DFT results

With PET-MAD-S 1.6 (machine-learned potential), we obtain for Hf2CSi (space group Pmn21) a lowest optical phonon frequency at Γ (imaginary shown as negative) of 89.73 cm-1. Calculations on a nanosheet of monoclinic ordered W0.5Mo0.5Se2 (space group C2/m, monoclinic) (1L nanosheet) with PBE+D3(BJ) yield an energy of cleavage of 0.6 J/m2. With BLYP+D3, we obtain for a sheet of Sb2Se3 (space group Pnma) (1 layer) an energy of cleavage of 0.5 J/m2. With DFT (PBEsol), we obtain for the point defect O_F in lithium fluoride (sublattice concentration 1/27) (remark: doubtful: it includes the strain energy of another functional's geometry) an energy of substitution of 4.6 eV. Calculations on β-gold monoselenide (space group C2/m, monoclinic) with DFT (r2SCAN) yield a density of states within about 0.2 eV of the Fermi energy of 0.135 states/eV per atom. Calculations on orthorhombic ordered In0.5Ga0.5N (space group Pmn2_1, orthorhombic) with DFT (PBEsol) yield a calculated lowest direct band-gap energy E_dir of 0.418 eV. Experiment gives In0.5Ga0.5N (alloy, wurtzite, P63mc) a band gap of 1.75 eV (film, 295 K, optical absorption). Calculations on the neutral point defect V_C (site 1 of 3) in orthorhombic Si6C5Ge (space group Pmm2, orthorhombic) (48-atom host supercell) with DFT (PBEsol) yield a density of states within about 0.4 eV of the Fermi energy of 0.122 states/eV per atom. With DFT (PBEsol), we obtain for Se substituting for P in NbP (space group I41md) (1 in 18) a cell parameter a of 3.318 angstrom, a c-axis length of 11.37 angstrom, a mean dopant–neighbour distance over the 6 closest atoms of 2.570 angstrom and a relative change in volume per atom of 0.638 %.